First-principles data

Li₄RhAu₆Ge₆ (Im-3m) by PBEsol => bulk modulus 106 GPa
Ba2InSbSe5 (Cmc21) by r2SCAN+rVV10 => formation energy -1.40 eV per atom
Sc2C (R-3m) by r2SCAN (remark: the magnetic order is undecided) => net magnetic moment 0.06 μB per atom
Cu2InSbS4 (Cmc21) by r2SCAN+rVV10 => net magnetic moment 0.00 μB per atom
Be₂BCON₃ (P1) by the Bethe-Salpeter equation (on r2SCAN's bands) => binding energy of the lowest singlet exciton by the Bethe-Salpeter equation 1.027 eV, height of the first bright exciton above the lowest singlet 0.000 meV, separation of the lowest singlet from the first that isn't dark 0.000 meV, total oscillator strength of the first bright exciton 7.25 per nm³, best-polarised oscillator strength of the first bright exciton 21.8 per nm³, height of the lowest singlet exciton above the lowest triplet 569.7 meV
ScAsSe₂S (P2₁/m) by evGW0 from r2SCAN => least direct gap by evGW0 2.17 eV
MnRhZr₂Te₂ (P-4m2) by r2SCAN+rVV10 => calculated least direct gap 1.42 eV
NbFeSb half-Heusler, temperature: 300 by HSE06 => lattice thermal conductivity along c at 300 K by the Boltzmann equation in HSE06 33.18 W/(m K) [measured: thermal conductivity 17 W/(m K) (polycrystal, 295 K)]
Mo₂O₃ (Pbcn), temperature: 300 by Boltzmann equation in the hybrid HSE06 => mean width of the phonons, as a share of their frequency, in HSE06 at 300 K 1.0 %, share of the lattice thermal conductivity that is tunnelling between modes at 300 K by the Boltzmann equation in HSE06 3.30 %
(01-18) SrSn₂Bi₂ surface (R-3m) by r2SCAN => surface energy 0.33 J/m²
KScSnS4 (C2/m) by HSEsol => formation energy -1.36 eV per atom
Th₃As₂Se (Immm) by r2SCAN+rVV10 => shear modulus 44 GPa, Young's modulus 117 GPa